When a (111)-oriented palladium surface (13.4 Å thick film) is calculated with revPBE, the work function is 4.98 eV. As measured, it has a work function of 5.55 eV ((111) face).
When the (10-10) surface of CsInI2 (P-3m1) (17.9 Å film) is calculated with r²SCAN (remark: doubtful: it includes the strain energy of another functional's geometry), the surface energy is 0.08 J/m².
We ran GLLB-SC on a two-dimensional structure of Sn₃GeS₄Se₄ (P3m1) (1 layer thick) and found that its hole mass (harmonic mean over directions) is 0.384 m_e.
When a (11-20)-oriented Al₂AsSb surface (R3m) (8.4 Å thick film) is calculated with PBE, the electron affinity is 4.21 eV.
We ran MACE-MPA-0 (machine-learned potential) on the (001) surface of rock-salt RbCl (Fm-3m) (16.7 Å film) and found that its surface energy is 0.12 J/m².
When a substitutional Cl impurity at the O site in scheelite-type lead tungstate (substituted fraction x = 1/16) is calculated with revPBE, the net spin moment of the cell is 1 μB and the largest spin moment on one atom is 0.713 μB.
When a (001)-oriented rock-salt calcium telluride surface (Fm-3m) (15.7 Å thick film) is calculated with r²SCAN, the ionization potential is 4.82 eV.
When Ni₃Cu₃Al₂ (R-3m) is calculated with r2SCAN+rVV10 (remark: doubtful: it includes the strain energy of another functional's geometry), the formation energy is -0.26 eV per atom.
We ran PBEsol on InGaO₃ (R3c) and found that its lattice constant a is 5.267 Å, its lattice constant c is 13.81 Å, its density is 6.982 g/cm³, its mean distance to the nearest neighbour is 1.980 Å and its shortest distance between two atoms is 1.945 Å.
We ran revTPSS on a (001)-oriented HZO surface (P2₁/c) (8.0 Å thick film) and found that its electron affinity is 2.73 eV.
We ran PBEsol+D3(BJ) on 1T-tin disulfide and found that its theoretical widest gap near the Fermi level is 1.219 eV and its theoretical gap between filled and empty levels is 1.219 eV. Experiment gives SnS2 (P-3m1) a band gap of 2.28 eV (single crystal, 300 K, indirect, XPS and IPES).
When Os₂P₂NCl (Pc) is calculated with SevenNet-l3i5+D3(BJ) (machine-learned potential), the formation energy is 0.05 eV per atom.
When In₂Sb₂SeTe₅ (Cm) is calculated with PET-OMat-S (machine-learned potential), the lowest optical phonon at the zone centre (negative if imaginary) is 16.41 cm⁻¹.
When Cd₂TeSe (P-4m2) is calculated with WC (remark: doubtful: it includes the strain energy of another functional's geometry), the energy of mixing from CdTe and CdSe in the F-43m structure is 13.61 meV/atom.
When a substitutional Te impurity at the I site in a sheet of NbS₂I₂ (25% Te substitution) is calculated with r²SCAN, the lattice constant a is 7.069 Å, the lattice constant b is 11.80 Å, the height between the outermost atoms is 4.053 Å, the mean distance from the doped site to its 2 nearest neighbours is 2.900 Å and the change in area per atom is -1.401 %.
When the (11-20) surface of Sr2NI (R-3m) (4.0 Å film) is calculated with PBEsol+D3(BJ), the theoretical smallest direct gap is 1.575 eV.